compound; space group; case; lab value; functional; remark; result
Rb2ZrCl6 (rubidium hexachlorozirconate); R-3; ε_biax = +3.6% in the (11-20) plane, all other strains zero; -; r2SCAN+D3(BJ); doubtful: a control may not isolate what it is meant to, or may not be quite as described; "strain-induced change in total energy 7.891 meV/atom; mean biaxial stress (tension positive) 1.082 GPa"
TaP (tantalum phosphide); I41md; -; band gap = 0 eV (metallic, no gap); HSE06 hybrid DFT; -; calculated electronic band gap 0.00 eV
HfSiC2; P63mc; -; -; WC; -; electron band mass 0.31 m_0
Na3YP2O8; C2/m; -; -; SevenNet-0+D3(BJ) (machine-learned potential); -; ΔH_f -2.66 eV atom⁻¹